Calculated properties

orthorhombic Ti2PtAu intermetallic (space group Cmmm, orthorhombic)
functional: PBEsol
minimum optical phonon frequency ω_min at the Γ point (imaginary modes negative): 89.77 cm^-1
electron-phonon coupling parameter: 0.484
electron mean free path (EMFP) at 300 K: 4.076 nm

triclinic InAlCdGeSbAs3 (space group P1, triclinic)
functional: r2SCAN
E_f: -0.26 eV/atom

rhombohedral magnesium indium oxide (Mg3In2O6) (space group R3m, rhombohedral)
functional: SevenNet-l3i5 (machine-learned potential)
E_f: -2.10 eV/atom

NaHI2 (space group I4/mcm)
functional: r2SCAN
E_f: -0.80 eV/atom

hexagonal Hf2OS (space group P63/mmc, hexagonal)
functional: PBEsol
compression modulus: 188 GPa

tetragonal iron silicide (FeSi2) (space group P4/mmm, tetragonal), +1% [001] uniaxial strain
functional: HSEsol
atomic volume: 11.9 Å³/atom
experimental value: unstrained FeSi2 (P4/mmm): volume 12.88 Å³/atom (diffraction)

trigonal hafnium zirconium selenide (HfZr2Se6) (space group P-31m, trigonal)
functional: r2SCAN+rVV10
frequency of the highest optical mode at Γ in the computed cell: 242.9 cm^-1

NbRu3B (space group Pm-3m)
functional: mBEEF
N(E) within ~0.2 eV of E_F: 0.281 states/eV per atom

orthorhombic tantalum niobium silicide (TaNb2Si6) (space group C222, orthorhombic)
functional: r2SCAN
E_f: -0.51 eV/atom

orthorhombic barium strontium oxide (Ba2Sr2O3) (space group Cmm2, orthorhombic)
functional: LDA
remark: doubtful: the gap is so narrow that the bands may be inverted
m_e*: 0.26 m_0

monoclinic InAgSO5 (space group C2/c, monoclinic)
functional: r2SCAN+D3(BJ)-ATM
one-third of the trace of the high-frequency dielectric tensor: 3.291
direction-averaged n(0): 1.814

tetragonal NiCu intermetallic (space group I41/amd, tetragonal), using the AuCu cell parameters
functional: MS1
net magnetization: 0.43 Bohr magnetons per atom

trigonal Al2AsSb (space group P3m1, trigonal)
functional: HSE06
atomic volume: 26.0 Å³/atom

trigonal gallium aluminum antimonide (GaAl2Sb3) (space group P3m1, trigonal), at 8 gigapascals
functional: PBEsol
atomic volume: 25.9 Å³/atom

tetragonal Zn2GeSiN4 (space group I-4, tetragonal), ε_biax = -3% in the (001) plane
functional: LDA
calculated E_g: 3.06 eV

Y4AgAl3 (space group I4/mmm)
functional: HSE06
minimum optical phonon frequency ω_min at the Γ point (imaginary modes negative): 53.57 cm^-1

hexagonal HgCu intermetallic (space group P-6m2, hexagonal)
functional: r2SCAN
E_f: 0.26 eV/atom

monoclinic copper tin gallium oxide (CuSn2GaO4) (space group C2/m, monoclinic), +3% [001] uniaxial strain
functional: PBEsol
strain energy E_s: 6.390 meV/atom
stress along the uniaxial loading direction (positive for tension): 4.856 GPa

cubic cesium potassium yttrium chloride (Cs2KYCl6) (space group Fm-3m, cubic)
functional: r2SCAN
remark: without LO-TO splitting
maximum zone-center phonon frequency (no LO-TO splitting): 288 cm^-1

Rh2PtCuAl4 (space group R-3m)
functional: HSE06
atomic volume: 13.4 Å³/atom

V6B3C (space group Amm2)
functional: MACE-MPA-0 (machine-learned potential)
remark: without LO-TO splitting
maximum zone-center phonon frequency (no LO-TO splitting): 652 cm^-1

HfGe2SiO8 (space group I-4m2)
functional: PET-OMat-S (machine-learned potential)
elastic modulus C44: 27.61 GPa
ν_VRH: 0.357
longitudinal wave velocity of the polycrystalline aggregate: 6.411 km/s
aggregate shear-wave velocity V_S: 3.022 km/s
Debye temperature from elastic constants: 456.6 K

monoclinic CaCu2Sn2 intermetallic (space group C2/m, monoclinic), -1.5% [001] uniaxial strain
functional: BLYP
atomic volume: 23.1 Å³/atom

orthorhombic sodium vanadium telluride (NaVTe3) (space group C2221, orthorhombic)
functional: r2SCAN
minimum optical phonon frequency ω_min at the Γ point (imaginary modes negative): -29.75 cm^-1

triclinic Ga2MnS2Se2 (space group P1, triclinic)
functional: HSE06
calculated E_g: 2.81 eV

tetragonal YMn2Pb2 intermetallic (space group I4/mmm, tetragonal)
functional: BEEF-vdW
remark: not the ground state
E_f: 0.18 eV/atom

orthorhombic Al2Sc2AsS3 (space group Imm2, orthorhombic)
functional: HSE06
calculated E_g: 0.00 eV

tetragonal Ta3Tl intermetallic (space group P4/mmm, tetragonal), at 1.5 gigapascals
functional: r2SCAN
atomic volume: 18.8 Å³/atom

trigonal Al2InNAs2 (space group P3m1, trigonal)
functional: PBEsol
E_f: -0.31 eV/atom

Be2Si2P3As (space group C2)
functional: TASK
m_e*: 0.34 m_0

tetragonal Hf2Mo intermetallic (space group I4/mmm, tetragonal), using the Nb2Mo cell parameters
functional: r2SCAN
average distance from each atom to its closest neighbor: 2.736 Å
average Hf-site bond length (14 nearest neighbors): 3.014 Å

triclinic InCu2BTe2Se2 (space group P1, triclinic)
functional: r2SCAN
E_f: -0.21 eV/atom